First-principles data

* orthorhombic CdZn2Te3 [C2221, orthorhombic]: PBEsol (remark: without LO-TO splitting) highest zone-center phonon 186 cm⁻¹
* orthorhombic PtPd2 [Cmcm, orthorhombic], in the unit cell of PtNi2: PBEsol (remark: without LO-TO splitting) highest zone-center phonon 338 cm⁻¹
* tetragonal InZnGaAl2 [I4mm, tetragonal]: HSE06 (remark: doubtful: it includes the strain energy of another functional's geometry) formation energy 0.06 eV per atom
* trigonal SnGe6C [P3m1, trigonal], uniaxial strain ε = +0.75% along [0001]: LDA computed band gap 0.00 eV
* orthorhombic Zn3Se2Te [Pmm2, orthorhombic]: PBEsol (remark: doubtful) mean electronic relative permittivity 8.130, mean lattice thermal conductivity at 300 K 10.86 W/(m K), mean lattice thermal conductivity at 300 K with a single isotope of each element 11.22 W/(m K), long-wavelength refractive index (mean over directions) 2.851
* rhombohedral Ir4As4TeSe3 [R3, rhombohedral]: r²SCAN static dielectric constant 19.6
* trigonal MgZn7S4Se4 [P3m1, trigonal]: PBEsol elastic Debye temperature 300.8 K
* HfNi6Sn [P-6m2]: rev-vdW-DF2 volume 12.7 Å³ per atom
* Li2O [Fm-3m], -1% uniaxial strain along [001]: HSE06 computed band gap 6.58 eV; vs expt.: unstrained Li2O (Fm-3m): band gap = 8.0 eV (single crystal)
* orthorhombic Al4As3Sb [Pmm2, orthorhombic]: PBEsol bulk modulus 67 GPa
* orthorhombic TiNb5 [Cmmm, orthorhombic], under an applied pressure of 7.5 GPa: r²SCAN lattice constant a 4.579 Å, lattice constant b 13.75 Å, lattice constant c 3.258 Å, density 8.293 g/cm³, mean distance to the nearest neighbour 2.790 Å
* V2AuCu [P4/mmm]: PBEsol (remark: without LO-TO splitting) highest zone-center phonon 268 cm⁻¹
* rhombohedral Cd4Zn3S6Se [R3m, rhombohedral], (0001)-plane biaxial strain: -1%: HSE06 computed smallest direct gap 1.681 eV, energy relative to the unstrained cell 1.620 meV/atom, mean in-plane stress, positive in tension -1.116 GPa
* triclinic Sr4PtAu [P-1, triclinic]: r²SCAN density of states within about 0.4 eV of the Fermi level 0.644 states/eV per atom, highest zone-centre vibration of the computed cell 124.2 cm⁻¹
* Co4N [Pm-3m], -1% uniaxial strain along [111]: rSCAN density of states within about 0.2 eV of the Fermi level 0.952 states/eV per atom, spin polarisation near the Fermi level -79.00 %, largest spin moment on one atom 2.075 μB; vs expt.: Co4N (Pm-3m): ordered moment = 1.75 μB (film, for Co, 17 K, polarised neutron reflectivity at 0.5 T)
* cubic TiNbMoCu [F-43m, cubic], (001)-plane biaxial strain: +1%: HSEsol lowest optical phonon at the zone centre (negative if imaginary) 175.1 cm⁻¹
* In3P2N [I-4m2]: HSE06 computed band gap 0.34 eV
* trigonal Ta3Ge2Sn [P3m1, trigonal]: LDA formation energy 0.40 eV per atom
* trigonal Hf2TiTe6 [P-3m1, trigonal], (0001)-plane biaxial strain: -2%: rVV10 density of states within about 0.2 eV of the Fermi level 0.389 states/eV per atom, energy relative to the unstrained cell 6.620 meV/atom, mean in-plane stress, positive in tension -1.651 GPa
* orthorhombic Cs2CuCl [Cmcm, orthorhombic]: AM05 computed band gap 0.00 eV
* trigonal CaMg5As4 [P-3m1, trigonal]: rSCAN volume 22.1 Å³ per atom
* trigonal SnHgS2 [P-3m1, trigonal]: r²SCAN volume 26.7 Å³ per atom
* InGa3NAs3 [Pm], +2% biaxial strain in the (010) plane: SevenNet-0 (machine-learned potential) (remark: without LO-TO splitting) highest zone-center phonon 394 cm⁻¹
* orthorhombic In2GaSb3 [Imm2, orthorhombic]: r2SCAN+D3(BJ) (remark: doubtful: the gap is so narrow that the bands may be crossed or inverted) computed band gap 0.05 eV
* tetragonal CaYTiPt2 [I-4m2, tetragonal]: PET-OMAD-S (machine-learned potential) (remark: without LO-TO splitting) highest zone-center phonon 243 cm⁻¹
* KScSTe [R3m]: TM volume 26.8 Å³ per atom
* tetragonal TaWRu4Rh2 [P4/mmm, tetragonal]: r²SCAN volume 14.3 Å³ per atom
* hexagonal AgZn5 [P-62m, hexagonal]: PBEsol bulk modulus 103 GPa
* monoclinic In2TeS4 [C2/m, monoclinic]: HSE06+D3 density 4.206 g/cm³, mean distance to the nearest neighbour 2.469 Å, lattice constant a 12.57 Å, lattice constant b 3.885 Å, lattice constant c 9.547 Å, β of the conventional cell 124.7 °
* LiSnAs [R-3m], -1% biaxial strain in the (10-10) plane: r²SCAN strain normal to the (10-10) plane 0.586 %
* monoclinic BaLi2HfSe3S [Cm, monoclinic]: PBEsol density 4.898 g/cm³, mean distance to the nearest neighbour 2.562 Å, lattice constant a 8.341 Å, lattice constant b 9.948 Å, lattice constant c 6.418 Å, β of the conventional cell 130.3 °
* monoclinic Ca4Mg2SSe5 [C2/m, monoclinic]: HLE17 hole mass (harmonic mean over directions) 0.568 m_e